1. Ti5C3Si2 MAX phase, W replacing Ti (site 1 of 3), on 1 of 20 sublattice sites: r2SCAN substitution energy E_sub 1.43 eV
2. CuCNS in P63mc, I substituting for S, 1 in 8: HSE06 calculated widest gap in the density of states around EF 1.762 eV, calculated E_LUMO − E_HOMO 1.427 eV, total magnetization of the cell 1 Bohr magnetons, maximum spin magnetic moment on a single atom 0.470 Bohr magnetons [lab value: undoped CuCNS (P63mc): band gap = 3.6 eV]
3. triclinic strontium calcium gallium phosphide (Sr2CaGa2P4) in P1: SCAN+rVV10 electron effective mass m* 0.41 m0
4. triclinic SrAu2SnSe3S in P1: MVS (remark: doubtful) electron effective mass m* 0.40 m0
5. rhombohedral intermetallic Ta2Mo5 in R-3m, (10-11) surface plane, t_film = 11.4 Å: optB86b-vdW (remark: doubtful: it includes the strain energy of another functional's geometry) surface energy γ 3.58 J/m^2
6. trigonal TiP2O6F2 in P-3m1, ultrathin sheet, 3L: r2SCAN+D3(BJ) CBM depth below vacuum 5.36 eV
7. hexagonal intermetallic Ru5Ir in P-62m, (10-10) surface plane, t_film = 12.1 Å: r2SCAN+SOC calculated bandgap 0.00 eV
8. hexagonal intermetallic Fe11Co in P-6m2, Ga replacing Fe (site 1 of 6), x_Ga = 9.09%: r2SCAN mean density of states in a window of roughly ±0.4 eV centred on EF 0.977 states/eV per atom, spin polarisation in the vicinity of the Fermi level -67.53 %, maximum spin magnetic moment on a single atom 2.611 Bohr magnetons